DFT results

## monoclinic BaPbTi$_{3}$O$_{8}$ (Cm)
rSCAN results
remark: doubtful: it includes the strain energy of another functional's geometry
ΔE$_{f}$: -3.08 eV per atom

## monoclinic PbSn$_{2}$ZnSe$_{2}$S$_{2}$ (Cm)
LDA results
calculated band-gap energy: 0.41 eV

## hexagonal HfPd$_{2}$Si (P6$_{3}$/mmc), constrained to the HfPd$_{2}$Al lattice
HSE results
density of states N(E) averaged over approximately E$_{F}$ ± 0.2 eV: 0.476 states/eV per atom

## γ-nitrogen (N), at 2 gigapascals
DD-RSH-CAM results
calculated minimum direct energy gap: 13.51 eV
experiment: N2 (Pa-3): optical gap = 8.5 eV (film, 6 K, VUV absorption)

## tetragonal GaBi (P4/nmm), constrained to the InBi lattice
r²SCAN results
remark: doubtful: it relaxed to a cell whose proportions differ from the given one's by over 8%
density of states N(E) averaged over approximately E$_{F}$ ± 0.4 eV: 0.450 states/eV per atom

## wurtzite ZnSe (P6$_{3}$mc)
r²SCAN results
unit cell dimension a: 3.999 Å
c: 6.569 Å
theoretical density: 5.269 g cm⁻³
mean nearest-neighbour distance: 2.453 Å
average nearest-neighbor distance around Se (CN = 4): 2.454 Å
experiment: a = 4.003, c = 6.54 Å (wurtzite), density = 5.26 g/cm³ (wurtzite, 300 K)

## tetragonal ordered Hf$_{0.5}$Zr$_{1.5}$Ag (P4mm)
HISS results
mean atomic volume: 21.3 Å³ per atom

## tetragonal B$_{2}$CS (I-42d)
PET-OMAD-S (machine-learned potential) results
bulk modulus B: 214 GPa

## orthorhombic NbVAl (Imma)
r²SCAN results
mean atomic volume: 15.6 Å³ per atom

## rhombohedral Na$_{2}$InRhCl$_{6}$ (R3), constrained to the Na$_{2}$LiRhCl$_{6}$ lattice
optB88-vdW results
largest local spin magnetic moment μ$_{spin}$: 1.617 μB

## tetragonal WTi$_{4}$C$_{5}$ (I4/m)
r²SCAN results
mean atomic volume: 10.1 Å³ per atom

## tetragonal CoRu$_{3}$Sn$_{8}$ (P422)
MACE-MPA-0 (machine-learned potential) results
remark: without LO-TO splitting
highest-frequency Γ mode without LO–TO splitting: 177 cm⁻¹

## cubic Zn$_{4}$SiGeO$_{8}$ (F-43m)
r²SCAN results
ΔE$_{f}$: -1.93 eV per atom

## tetragonal Hf$_{2}$ZrSiO$_{8}$ (I-42m)
HSE results
calculated minimum direct energy gap: 5.967 eV

## rhombohedral GdGaO$_{3}$ (R3c)
GGA-PBEsol results
mean atomic volume: 11.2 Å³ per atom

## tetragonal LiBeAs (P4/nmm), (100) plane strained biaxially by +3%
PET-OMat-S (machine-learned potential) results
energy relative to the unstrained structure: 11.03 meV atom⁻¹
half-trace of the in-plane stress tensor (compression negative): 3.667 GPa

## rhombohedral Li$_{2}$CdSnBr$_{6}$ (R3)
HSE results
mean atomic volume: 27.9 Å³ per atom

## orthorhombic BaY (Cmmm)
r²SCAN results
remark: without LO-TO splitting
highest-frequency Γ mode without LO–TO splitting: 96 cm⁻¹

## tetragonal Ba$_{2}$CuO$_{4}$ (I4/mmm), constrained to the Ba$_{2}$AgO$_{4}$ lattice
vdW-DF3-opt2 results
density of states N(E) averaged over approximately E$_{F}$ ± 0.2 eV: 0.827 states/eV per atom

## In2Ga2AsP2Sb (P2), at 2 GPa
r²SCAN results
unit cell dimension a: 5.818 Å
unit cell dimension b: 5.877 Å
c: 5.832 Å
theoretical density: 5.227 g cm⁻³
mean nearest-neighbour distance: 2.467 Å
smallest first-neighbour distance of arsenic: 2.474 Å

## cubic MnRuNiAl (F-43m), +2.25% [001] uniaxial strain
HSE results
remark: without LO-TO splitting
highest-frequency Γ mode without LO–TO splitting: 302 cm⁻¹

## trigonal HgZn$_{3}$Se$_{3}$Te (P3m1)
GGA-PBEsol results
lowest optical phonon frequency at Γ (imaginary shown as negative): 24.89 cm⁻¹
lattice thermal conductivity (κ$_{xx}$ + κ$_{yy}$ + κ$_{zz}$)/3 at 300 K: 2.735 W m⁻¹ K⁻¹
κ$_{ph}$(300 K) perpendicular to the c axis: 3.335 W m⁻¹ K⁻¹
lattice thermal conductivity (κ$_{xx}$ + κ$_{yy}$ + κ$_{zz}$)/3 at 300 K with one isotope per element: 2.792 W m⁻¹ K⁻¹

## Sn3Pb2Si3 (Amm2), at 2 GPa
MACE-MPA-0 (machine-learned potential) results
remark: without LO-TO splitting
highest-frequency Γ mode without LO–TO splitting: 351 cm⁻¹

## tetragonal Mo$_{5}$PtAl$_{2}$ (P-4m2)
HSE results
calculated band-gap energy: 0.00 eV

## tetragonal Ba$_{2}$Ag$_{2}$SeTeF$_{2}$ (P4mm)
GGA-PBEsol results
hole effective mass m$_{h}$* harmonically averaged over directions: 0.492 m₀
G$_{H}$: 22.73 GPa
Hill-averaged Young's modulus: 59.52 GPa
C$_{11}$: 97.85 GPa
C$_{12}$: 29.07 GPa

## monoclinic Y$_{4}$Co$_{4}$InGa (C2/m)
LDA results
remark: doubtful: it includes the strain energy of another functional's geometry
ΔE$_{f}$: -0.37 eV per atom

## rhombohedral Fr$_{4}$ZnSb$_{2}$ (R-3m)
B1WC results
calculated band-gap energy: 1.26 eV

## tetragonal AlSc$_{2}$Zr (P4/mmm)
GGA-PBEsol results
C$_{13}$: 67.60 GPa
C$_{33}$: 96.34 GPa
C$_{44}$: 78.80 GPa
free-carrier plasma energy averaged over all directions: 3.727 eV
intraband plasma frequency ω$_{p}$ (E ∥ ab): 4.032 eV
ω$_{p}$ ∥ c: 3.024 eV

## orthorhombic HRhS$_{2}$ (Pmn2$_{1}$)
r2SCAN+rVV10 results
mean atomic volume: 15.7 Å³ per atom

## tetragonal GeS$_{2}$ (P4$_{1}$2$_{1}$2)
HSE results
ΔE$_{f}$: -0.32 eV per atom
experiment: GeS2 (phase not stated): formation enthalpy = -125.4 kJ/mol (298 K)

## cubic MgPtCuIn (F-43m)
GGA-PBEsol results
ΔE$_{f}$: -0.41 eV per atom

## tetragonal CdAt$_{2}$ (P4$_{2}$/nmc)
rVV10 results
ΔE$_{f}$: -0.59 eV per atom